DFT results

Crystal & Space group & System & Theory & Computed band gap Eg [eV] & experiment \\
\hline
monoclinic C5H6N4S & P21, monoclinic & - & HSE06+D3 & 2.19 & - \\
tetragonal Au3CoNi12 & P4/mmm, tetragonal & in the CoNi12Cu3 lattice & PBEsol & 0.00 & - \\
CaZrSiGeO7 & P1 & -2.4% biaxial strain in the (001) plane & HSEsol & 6.37 & - \\
Ni6ZnIn & P-6m2 & - & r2SCAN & 0.00 & - \\
akimotoite (MgSiO3) & R-3 & -1.5% uniaxial strain along [1-100] & HSE06 & 8.30 & unstrained MgSiO3 (enstatite, Pbca): band gap = 8.8 eV (300 K, normal-incidence specular reflectance) \\
Hg2GeSe4 & I-42m & - & GW (G0W0@r²SCAN) & 1.45 & Hg2GeSe4 (I-4): optical gap = 1.17 eV (at an unstated temperature, by diffuse reflectance) \\
Ga2Al4P3As3 & Pm & - & HSE06@PBE & 1.96 & - \\
Hf2NbVN4 & P-1 & P-1 order with 80% unlike pairs & PBEsol & 0.00 & - \\
monoclinic O5Ta2 & C2/m, monoclinic & (010) biaxial strain, ε = -2.25% & DD-RSH-CAM & 6.19 & O5Ta2 (phase not stated): band gap = 4.0 eV (n-type) \\
trigonal AlAsCsH & P3m1, trigonal & (0001) biaxial strain, ε = +2.4% & DD-r²SCANH & 2.85 & - \\
tetragonal Co2GaIr2Mn2Si & P-4m2, tetragonal & - & LDA & 0.00 & - \\
rhombohedral CrTa3Zr2 & R-3m, rhombohedral & uniaxial [1-100] strain of +2.4% & WC & 0.00 & - \\